First-principles data

ε-FeSi (space group P213) was studied in PBE+D3, where its bulk modulus K equals 238 GPa. As measured, it has a bulk modulus of 173 GPa (B20, ultrasonic spectroscopy).
Within revPBE+D3, BaFeF4 (space group Cmc21) is found to have a volume of 15.9 A^3/atom. Measurements on BaFeF4 (Cmc21) find a volume of 15.33 Å³/atom (diffraction).
thorianite (ThO2) was studied in PBE0, where its calculated direct gap Eg^dir equals 6.98 eV. Measurements on it find a band gap of 5.4 eV (fluorite (cubic), single crystal, spectroscopic ellipsometry).
pyrite FeS2 (space group Pa-3) was studied in HSE06+D3, where its ion-clamped dielectric constant equals 9.89. Experimentally, FeS2 (Pa-3) has an electronic permittivity of 19.8 (298 K).
CrP4 (space group C2/c) was studied in revTPSS, where its lattice parameter a equals 5.167 Å, its lattice constant b equals 10.691 Å, its lattice parameter c equals 5.632 Å and its ∠(a, c) equals 110.26 deg. In the lab, it shows a = 5.192, b = 10.761, c = 5.77 Å (powder X-ray diffraction, on the paper's own axes).
Within HSE06, corrected for spin-orbit coupling, Yb2CdS4 (space group Fd-3m) is found to have an E_form of -1.68 eV/atom.
InI (space group Cmcm) was studied in r²SCAN, where its cohesive energy equals 2.37 eV/atom. Measurements on it find a cohesive energy of 2.35 eV per atom.
β-HfB2O5 was studied in PET-OMat, Reuss's bound at 300 K, on a structure that the potential relaxed and DFT didn't, where its bulk modulus K equals 207 GPa. As measured, it has a bulk modulus of 223 GPa (single crystal, synchrotron single-crystal X-ray diffraction in a diamond anvil cell).
Within HSEsol, Zr2SnC MAX phase is found to have a volume of 17.5 A^3/atom.
Within HSEsol, NaCl-type LaP is found to have a calculated energy gap of 0.00 eV.
LiGaSe2 (space group Pna21) (on the r2SCAN structure) was studied in G₀W₀@r2SCAN, where its calculated direct gap Eg^dir equals 3.78 eV. Experiment gives it a band gap of 3.3 eV (powder, diffuse reflectance).
Within LAK, TmZn (space group Pm-3m) is found to have a G_iso of 42.9 GPa, an isotropic modulus of elasticity E of 107 GPa, a polycrystalline Poisson's ratio ν of 0.243, a C11 of 106 GPa, a C12 of 50.7 GPa and a C13 of 50.7 GPa. When TmZn (Pm-3m) is measured, the shear modulus is 38.1 GPa (single crystal, 300 K, Hill average of measured single-crystal elastic constants), the Young's modulus is 97 GPa (single crystal, 300 K, Hill average of measured single-crystal elastic constants), the Poisson's ratio is 0.27 (single crystal, 300 K, Hill average of measured single-crystal elastic constants), the C11 is 103 GPa (300 K) and the C12 is 55.23 GPa (300 K).
orthorhombic Sb2Se3 was studied in optB88-vdW, where its volume equals 28.5 A^3/atom. In experiments on it, the volume is 26.92 Å³/atom (diffraction).
Within r2SCANh, CuAl2-type FeGe2 (remark: in its own antiferromagnetic order) is found to have a magnetization M of 0.00 μ_B/atom.
defect chalcopyrite HgIn2Te4 was studied in revTPSS, where its volume equals 35.6 A^3/atom. In experiments on HgIn2Te4 (I-4), the volume is 33.81 Å³/atom (diffraction).
Within revPBE+D3, PbFeO(BO3) (space group Pnma) (remark: D3 may have made this false) is found to have a C33 of 138 GPa, a C44 of 62.8 GPa and a C66 of 30.9 GPa.
Within rVV10, antifluorite Rb2S is found to have a volume of 38.7 A^3/atom. Experiment gives Rb2S (Fm-3m) a volume of 37.31 Å³/atom (diffraction).
Within PBE0, AlB2-type MgB2 (space group P6/mmm) is found to have a C33 of 300 GPa, a C44 of 77.8 GPa and a C66 of 182 GPa.
hexagonal Mn5Si3 (space group P63/mcm) was studied in HSEsol, where its E_form equals -0.21 eV/atom. As measured, Mn5Si3 (P63/mcm) has a formation enthalpy of -200.9 kJ/mol, or -0.2603 eV/atom (298 K).
Within r2SCAN+D4, MoF5 (space group C2/m) is found to have a volume of 13.9 A^3/atom. Measurements on it find a volume of 14.65 Å³/atom (diffraction).
antifluorite Li2S (space group Fm-3m) was studied in HSEsol, where its E_form equals -1.47 eV/atom. As measured, it has a formation enthalpy of -106.7 kcal/mol, or -1.542 eV/atom (298 K).
BaMn2Sb2 (space group I4/mmm) was studied in vdW-DF2, where its spin moment of manganese equals 3.80 Bohr magnetons. Experimentally, it has an ordered moment of 3.83 μB (tetragonal ThCr2Si2-type, single crystal, for Mn, 6 K, single-crystal neutron diffraction).
Be (space group P63/mmc) was studied in r2SCAN+D4, where its bulk modulus K equals 126 GPa. Experimentally, it has a bulk modulus of 112 GPa (polycrystal, 298 K).
Within r2SCAN0, Mn3Ta2O8 (space group I41/a) (lattice parameters and atomic positions from r2SCAN+U) is found to have a calculated energy gap of 5.02 eV.